Benchmark for C12H10Cl2HgN2O4 (P-1)

Volume. Calculations give 11.1 Å³/atom with rVV10, 11 Å³/atom with r²SCAN+D3(BJ), 10.86 Å³/atom with r²SCAN+rVV10, 11.15 Å³/atom with r²SCAN+D3(BJ)-ATM, 11.13 Å³/atom with PET-MAD-S 1.6+D3(BJ) (machine-learned potential), 10.38 Å³/atom with SevenNet-l3i5+D3(BJ) (machine-learned potential), 11.38 Å³/atom with HSE06+D3, 11.21 Å³/atom with HSE06+D3(BJ) and 11.3 Å³/atom with PET-OMat-S+D3(BJ) (machine-learned potential). Measurements give 11.63 Å³/atom (298 K, diffraction).